Calculated properties

CaCd2Sb2 [P-3m1] by DFT (PBE) → density 5.719 g/cm³, mean distance to the nearest neighbour 2.983 Å, lattice constant a 4.722 Å, lattice constant c 7.644 Å, mean distance from the Ca site to its 6 nearest neighbours 3.267 Å [measured: a = 4.649, c = 7.597 Å (diffraction)]